| formula | space group | system | theory | remark | result | experimental value |
|---|---|---|---|---|---|---|
| Y2SeH4 | R-3m, no. 166 | - | HSE06 | - | incompressibility 86 GPa | - |
| Sc2Y | P6/mmm | - | r²SCAN | - | basal-plane ρλ 13.10 10⁻¹⁶ Ω m²; ρλ along the c-axis 9.420 10⁻¹⁶ Ω m² | - |
| In8NP7 | P-4m2 | - | AM05 | doubtful: it includes the strain energy of another functional's geometry | ΔEf -0.1 eV/atom | - |
| MgLa2SnO6 | R-3, no. 148 | - | PBEsol | without LO-TO splitting | ω_max(Γ) 665 cm⁻¹ | MgLa2SnO6 (P21/c): highest zone-centre phonon 668.6 cm⁻¹ (powder, Raman) |
| Ag3SiF7 | Cm, no. 8 | - | N12-SX | - | computed lowest direct bandgap 2.955 eV | - |
| InGa3AsP3 | R3m, no. 160 | - | HSE12 | - | computed energy band gap 1.9 eV | - |
| NaFePb2O6 | R3, no. 146 | - | PBEsol+SOC | - | net magnetization 0.3 μ_B/atom | - |
| Hg7Se6Te | R3m, no. 160 | at p = 0.5 GPa | r²SCAN | - | ΔV/V -1.006 % | - |
| IrNi | Pm-3m | - | HSE06 | - | computed energy band gap 0.0 eV | - |
| TiPdAl | P63/mmc, no. 194 | - | PBEsol | - | ρλ along the c-axis 5.020 10⁻¹⁶ Ω m² | - |
| ZrVZn | P4/nmm, no. 129 | at p = 2.5 GPa | HSE06 | - | computed energy band gap 0.0 eV | - |
| CaAg3Si2 | Cmmm | on the lattice of CaAg3Ga2 | r²SCAN | - | average nearest-neighbor distance 2.778 Å; average Si-site bond length (8 nearest neighbors) 2.717 Å | - |
| BaTl2Se4 | Cccm, no. 66 | - | rev-vdW-DF2 | - | hole eff. mass (directional harmonic avg.) 0.865 mₑ; arithmetic mean of the Voigt and Reuss shear moduli 12.82 GPa; Young's modulus (Voigt–Reuss–Hill average) 33.03 GPa; νH 0.288; aggregate compressional wave velocity VP 2.648 km s⁻¹ | - |
| Mg2SSe | P3m1, no. 156 | - | RPA@r2SCAN | - | ΔEf -1.6 eV/atom | - |
| BaAlIn3 | I4mm, no. 107 | - | WC | - | V/N 27 Å3/atom | - |
| WCuAl4 | P4/mmm, no. 123 | - | LDA | - | mean density of states in a window of roughly ±0.2 eV centred on EF 0.386 states/eV per atom | - |
| Zr2RuSi2 | P4/mbm, no. 127 | - | r²SCAN | - | lattice constant a 6.334 Å; cell parameter along the c axis 4.150 Å; calculated density 6.776 g/cm3; average nearest-neighbor distance 2.540 Å | - |
| YRuGa | P-6m2, no. 187 | - | HSE12s+SOC | - | computed energy band gap 0.0 eV | - |
| SrGaB2O6 | R-3 | - | PBEsol | - | elastic tensor component C33 111.2 GPa; elastic tensor component C44 35.75 GPa; νH 0.330; aggregate compressional wave velocity VP 6.341 km s⁻¹; speed of sound (shear waves, polycrystal) 3.192 km s⁻¹; Debye characteristic temperature from elastic data 475.3 K | - |
| Mg2Rh | P-3m1, no. 164 | - | LDA | - | mean density of states in a window of roughly ±0.2 eV centred on EF 0.452 states/eV per atom | - |
| D019 MoRh3 | P63/mmc, no. 194 | - | HSE06 | - | V/N 14 Å3/atom | volume 14.02 Å³/atom (diffraction) |
| Ta2Ti2Ru | I4/mmm, no. 139 | - | PBEsol | - | lowest ω_opt(Γ) (< 0 if imaginary) 96.73 cm⁻¹ | - |
| Ti2SnO6 | P-31m, no. 162 | - | SevenNet-l3i5 (machine-learned potential) | - | V/N 11 Å3/atom | - |
| WRu2Ge | P4/mmm, no. 123 | - | optB86b-vdW | - | ΔEf -0.1 eV/atom | - |